[HSE06] Ba₃TeO₆ (space group R-3, no. 148): computed VBM–CBM gap = 4.4 eV
[r2SCAN] Nb₁₂BeAl₄SiC₆ (space group P-6, no. 174): computed VBM–CBM gap = 0.0 eV
[an optimally tuned hybrid with spin-orbit coupling] Hf₂ON₂ (space group P1, no. 1): computed VBM–CBM gap = 3.1 eV
[HSE06+D3] W3O8(SO4) (space group P21): computed VBM–CBM gap = 2.9 eV
[HSE06] beta-TeO₂ (space group Pbca, no. 61): computed VBM–CBM gap = 3.6 eV; vs observed: optical gap 3.7 eV (optical absorption)
[r2SCAN+U+rVV10] Cu(HSO₄)₂ (space group P2₁/c, no. 14): computed VBM–CBM gap = 2.3 eV
[GW (G0W0 from r2SCAN)] HP₂O₃ (space group P1, no. 1), start: r²SCAN: computed VBM–CBM gap = 5.5 eV
[r2SCANh] Mn₁₁ScGe₁₁O₃₃(BO₃) (space group P1, no. 1): computed VBM–CBM gap = 2.3 eV
[r2SCAN+rVV10] Na₂ZrAl₅Si₂ (space group I4/mmm, no. 139): computed VBM–CBM gap = 0.0 eV
[r2SCAN] Ba₂InNbO₆ (space group Fm-3m, no. 225): computed VBM–CBM gap = 4.0 eV
[r2SCAN+D4] Ga9Sb7Se9 (space group R3): computed VBM–CBM gap = 1.0 eV
[HSEsol] Sr₇Sc₁₆TeSe₃₂ (space group P-1, no. 2): computed VBM–CBM gap = 1.5 eV